Computed values

Ge1 Mn2 S4 [I4_1/amd]; PBEsol; lattice constant a 6.919 Å; lattice constant c 9.792 Å
Hf2Si (dihafnium silicide) [I4/mcm], substitutional Cd impurity at the Si site (CdSi), x_Cd = 25%; r2SCAN; lattice constant a 6.623 Å; lattice constant c 5.293 Å; mean distance from the doped site to its 10 nearest neighbours 2.859 Å; change in volume per atom 4.408 %
Sb1 Se2, substitutional Bi impurity at the Sb site (BiSb) in a sheet, substitution level 1/12; r2SCAN; lattice constant a 3.879 Å; height between the outermost atoms 3.334 Å; mean distance from the doped site to its 6 nearest neighbours 2.913 Å; change in area per atom 0.901 %
LaPd4Al [Cmmm]; r2SCAN; lattice constant a 5.640 Å; lattice constant b 8.722 Å; lattice constant c 4.431 Å
D019 WIr3 [P63/mmc], Mn substituting for W, 8.33% Mn; r2SCAN; lattice constant a 5.505 Å; lattice constant c 4.397 Å; mean distance from the doped site to its 12 nearest neighbours 2.757 Å; change in volume per atom -0.133 %
Rb2CrH5 [P4/mmm]; r2SCAN (remark: not the ground state); lattice constant a 6.287 Å; lattice constant c 3.662 Å
Heusler TiCo2Al [Fm-3m], substitutional Pt impurity at the Ti site (PtTi), substitution level 1/8; r2SCAN; lattice constant a 5.807 Å; mean distance from the doped site to its 8 nearest neighbours 2.533 Å; change in volume per atom 0.443 %
Au2 Ba1 Sn1 [P6_3/mmc]; r2SCAN; lattice constant a 4.781 Å; lattice constant c 11.27 Å
UH2O4 [Cmce]; r2SCAN; lattice constant a 4.231 Å; lattice constant b 10.31 Å; lattice constant c 6.898 Å [observed: a = 4.242, b = 10.302, c = 6.868 Å (single crystal, single-crystal X-ray diffraction, on the paper's own axes)]
Ge1 Se2 Te3 Y6 [C2/m]; r2SCAN; lattice constant a 7.280 Å; lattice constant b 12.60 Å; lattice constant c 7.464 Å; density 5.881 g/cm³; mean distance to the nearest neighbour 2.906 Å; mean distance from Ge to its 6 nearest neighbours 2.818 Å
Pd4 Te1 [Fdd2]; r2SCAN; lattice constant a 9.724 Å; lattice constant b 13.20 Å; lattice constant c 5.164 Å; density 11.09 g/cm³; mean distance to the nearest neighbour 2.664 Å; mean distance from Te to its 12 nearest neighbours 2.890 Å [observed: Pd4 Te1 (primitive cubic): density 11.4 g/cm³ (pycnometry)]
As1 Ga4 N2 Sb1 [P-4m2], substitutional Te impurity at the Sb site (TeSb), substitution level 1/4; r2SCAN; lattice constant a 3.648 Å; lattice constant c 10.65 Å; mean distance from the doped site to its 4 nearest neighbours 2.644 Å; change in volume per atom 0.476 %
Cu6 Hf1 Zr1 [R-3]; r2SCAN; lattice constant a 7.422 Å; lattice constant c 7.123 Å; density 9.543 g/cm³; mean distance to the nearest neighbour 2.492 Å; shortest distance between two atoms 2.425 Å
Cu4 Ga1 Te5 [R3m]; r2SCAN; lattice constant a 4.184 Å; lattice constant c 51.22 Å; density 6.171 g/cm³; mean distance to the nearest neighbour 2.544 Å; shortest distance between two atoms 2.520 Å
Li4 Pt3 Si1 [R32]; r2SCAN; lattice constant a 6.921 Å; lattice constant c 16.33 Å
MgV2O4 [I41/amd], W substituting for V, 1 in 8; r2SCAN; lattice constant a 5.935 Å; lattice constant c 8.519 Å; mean distance from the doped site to its 6 nearest neighbours 2.013 Å; change in volume per atom 1.972 %